First-principles data

When TlAl4As5 in I-4 is calculated with r²SCAN+rVV10, the volume is 23.9 Å³ per atom.
When Re3Mo3Rb2CsAs6 in Amm2, orthorhombic (spin-restricted) is calculated with DFT (r2SCAN), the volume is 29.4 Å³ per atom.
We ran DFT (r2SCAN) on skutterudite rhodium triantimonide and found that its volume is 25.2 Å³ per atom. Experimentally, it has a volume of 24.59 Å³/atom (diffraction).
When intermetallic GdPtCu2Zn2 in C222_1, orthorhombic is calculated with r²SCAN+rVV10, the volume is 14.9 Å³ per atom.
When the cesium indium fluoride CsInF3 in Fm-3m, cubic is calculated with DFT (r2SCAN), the volume is 20.7 Å³ per atom.
When the uranium nickel phosphide UNi2P2 in I4/mmm, tetragonal is calculated with DFT (r2SCAN), the volume is 14.3 Å³ per atom.
When Ca2RhNbO6 in P21/c is calculated with DFT (r2SCAN), the volume is 11.8 Å³ per atom.
When chalcopyrite-type zinc germanium diphosphide is calculated with r²SCANh, the volume is 19.8 Å³ per atom. As measured, ZnGeP2 (I-42d) has a volume of 20.05 Å³/atom (diffraction).